- InNi9Sn2 in P-6m2, hexagonal: DFT-LDA electronic density of states near the Fermi level (within about 0.4 eV) 1.406 states/eV per atom, near-EF spin polarization -40.83 %, maximum spin magnetic moment on a single atom 0.649 μ_B
- O2V in Cmcm, orthorhombic, (001) biaxial strain, ε = +2.25%: mBEEF (remark: doubtful: the cells may be in different spin or electronic states, so their differences needn't come from the stated change) electronic density of states near the Fermi level (within about 0.4 eV) 0.200 states/eV per atom
- Al8IrNi2PtRh4 in Imm2, orthorhombic, uniaxial strain ε = -4.5% along [001]: AM05 electronic density of states near the Fermi level (within about 0.4 eV) 0.371 states/eV per atom
- CoFeNb10 in I4/mmm, tetragonal: vdW-DF2 electronic density of states near the Fermi level (within about 0.4 eV) 1.105 states/eV per atom, near-EF spin polarization 3.43 %, maximum spin magnetic moment on a single atom 0.889 μ_B
- Fe4GaAl5 in P4/mmm, spins alternating (100) planes: GGA-PBEsol electronic density of states near the Fermi level (within about 0.4 eV) 0.862 states/eV per atom, maximum spin magnetic moment on a single atom 0.671 μ_B, energy relative to the ferromagnetically initialized state 12.28 meV per Fe atom
- CoNi2Sb8 in P-1: LDA (VWN) electronic density of states near the Fermi level (within about 0.4 eV) 0.485 states/eV per atom
- Cd5S2Se2Te in P1, Cm order with 58% unlike pairs: HSEsol electronic density of states near the Fermi level (within about 0.4 eV) 0.063 states/eV per atom
- FeMnNi9Pt in P4mm, tetragonal: r²SCAN electronic density of states near the Fermi level (within about 0.4 eV) 0.812 states/eV per atom, near-EF spin polarization -57.30 %, maximum spin magnetic moment on a single atom 3.615 μ_B
- C7Ge8Si in P3m1, trigonal, P = 1 GPa: rev-vdW-DF2 electronic density of states near the Fermi level (within about 0.4 eV) 0.248 states/eV per atom
- Au4Cr in C2/m, monoclinic: r²SCAN electronic density of states near the Fermi level (within about 0.4 eV) 0.355 states/eV per atom, maximum spin magnetic moment on a single atom 3.512 μ_B [experiment: Au4Cr (Au4X structure, I4/m): ordered moment = 3.2 μB (for Cr, literature magnetic measurement)]
- Al2IrRh3W2 in Cmmm, orthorhombic: SCAN electronic density of states near the Fermi level (within about 0.4 eV) 0.299 states/eV per atom
- Mo6NbTa5 in Immm, orthorhombic, +3.6% shear, axes [001] and [010]: r²SCAN electronic density of states near the Fermi level (within about 0.4 eV) 0.716 states/eV per atom, strain energy 3.939 meV/atom, shearing stress (τ) 2.150 GPa
- Sr8Ir4Fe3Co in R3m: DFT-LDA electronic density of states near the Fermi level (within about 0.4 eV) 0.941 states/eV per atom, near-EF spin polarization -35.34 %, maximum spin magnetic moment on a single atom 2.241 μ_B
- Al6LaY2Zn6 in Fmmm, orthorhombic: GGA-PBEsol electronic density of states near the Fermi level (within about 0.4 eV) 0.293 states/eV per atom, polycrystalline shear modulus in the Voigt-Reuss-Hill approximation 53.42 GPa, E_Hill 133.0 GPa, Poisson's ratio from the Hill-averaged bulk and shear moduli 0.245, longitudinal wave velocity of the polycrystalline aggregate 5.483 km/s, transverse sound velocity vt of the polycrystalline aggregate 3.187 km/s
- Al2C2Ta in Imm2, orthorhombic: HSE12s electronic density of states near the Fermi level (within about 0.4 eV) 0.313 states/eV per atom
- Mn5Fe2Ni7 in P4/mmm: HSE electronic density of states near the Fermi level (within about 0.4 eV) 0.166 states/eV per atom, near-EF spin polarization 39.36 %, maximum spin magnetic moment on a single atom 4.004 μ_B